We ran PBE0@PBE on willemite-II silicon nitride (+2.4% equibiaxial strain in (111)) and found that its calculated smallest direct gap is 5.954 eV. As measured, unstrained Si3N4 (c (cubic), Fd-3m) has a band gap of 4.8 eV.

When In2Ga2PSb3 [R3m, rhombohedral] is calculated with LAK, the density of states within about 0.2 eV of the Fermi level is 0.067 states/eV per atom.

We ran DFT (PBEsol) on Al2InScN4 [P3m1, trigonal] and found that its electron effective mass is 0.28 electron masses.

We ran DFT (PBEsol) on Cd6S3SeTe2 [P3m1, trigonal] (uniaxial strain ε = +1.5% along [11-20]) and found that its mean transverse strain is -0.564 %.

When Ga5AlAs6 [P31m, trigonal] is calculated with HSE06@PBE, the calculated band gap is 1.36 eV.

We ran HSE06@PBE on an isolated sheet of MoWO6 (+2% in-plane uniaxial strain perpendicular to the shortest lattice vector) and found that its calculated smallest direct gap is 4.294 eV.

We ran HSE06@PBE on 9R-barium germanate and found that its calculated smallest direct gap is 3.877 eV.

We ran DFT (PBE) on GeSiO4 [Cmmm] and found that its density is 5.142 g/cm³, its mean distance to the nearest neighbour is 1.823 Å, its lattice constant a is 6.129 Å, its lattice constant b is 6.203 Å, its lattice constant c is 2.798 Å and its mean distance from the Ge site to its 6 nearest neighbours is 1.900 Å.

We ran DFT (PBEsol) on NbTaNa2O6 [P4/m, tetragonal] and found that its density is 5.804 g/cm³, its mean distance to the nearest neighbour is 2.084 Å, its lattice constant a is 5.484 Å, its lattice constant c is 3.956 Å and its mean distance from the Na site to its 4 nearest neighbours is 2.509 Å.

We ran DFT-LDA on chalcopyrite AgGaSe2 [I-42d] and found that its volume is 23.9 Å³ per atom. Measurements on AgGaSe2 (I-42d) find a volume of 24.26 Å³/atom (diffraction).

When HZO (HfZrO4) [P21, monoclinic] (-0.8% equibiaxial strain in (100)) is calculated with DFT (PBE), the volume is 11.7 Å³ per atom.

When AlGa2P3 [P63mc, hexagonal] is calculated with DFT (PBE), the volume is 20.9 Å³ per atom.

When silver antimony selenide (AgSbSe2) [P4/mmm, tetragonal] is calculated with DFT-LDA, the formation energy is -0.10 eV per atom. As measured, AgSbSe2 (Fm-3m) has a formation enthalpy of -91 kJ/mol, or -0.236 eV/atom (298 K, EMF).

We ran DFT (PBEsol) on HfTiCN [P4/mmm, tetragonal] and found that its lowest optical phonon at the zone centre (negative if imaginary) is 223.7 cm⁻¹.

We ran DFT-LDA on Al3Ga2P5 [Imm2, orthorhombic] (remark: doubtful: it includes the strain energy of another functional's geometry) and found that its formation energy is -0.52 eV per atom.

We ran CHGNet 0.3.0 (machine-learned potential) on Bi2Ba2O5 [P21/c, monoclinic] and found that its volume is 20.5 Å³ per atom.

We ran PBE+D3(BJ) on AlBAs2 [P-6m2, hexagonal] and found that its volume is 25.1 Å³ per atom.

We ran MACE-MPA-0 (machine-learned potential) on NiPdCoMn [Pmm2, orthorhombic] and found that its formation energy is -0.01 eV per atom.

We ran HSE06@PBE on InLiCs2Cl6 [P4/mmm, tetragonal] (uniaxial strain ε = +2.4% along [110]) and found that its calculated smallest direct gap is 2.446 eV.

When K2NiF4-type strontium orthostannate [I4/mmm, tetragonal] (-1.6% equibiaxial strain in (110)) is calculated with r2SCAN meta-GGA, the calculated smallest direct gap is 4.101 eV. In the lab, unstrained Sr2SnO4 (Cmce) shows an optical gap of 4.6 eV (roughly, at an unstated temperature, by optical absorption).

We ran HSE06 hybrid DFT on α-quartz silicon dioxide (-0.5% equibiaxial strain in (0001)) and found that its calculated smallest direct gap is 7.747 eV. When unstrained SiO2 (P42/mnm) is measured, the optical gap is 8.75 eV (single crystal, 290 K, optical absorption threshold).

When In3As2Sb [Cm, monoclinic] is calculated with DFT (PBEsol), the volume is 30.3 Å³ per atom.

When ZrSeTe [P-6m2, hexagonal] (constrained to the WSeTe lattice) is calculated with PBE+D3(BJ), the density of states within about 0.2 eV of the Fermi level is 0.769 states/eV per atom.

When cubic rubidium lead triiodide [Pm-3m, cubic] is calculated with DFT (PBEsol), the electron effective mass is 0.15 electron masses.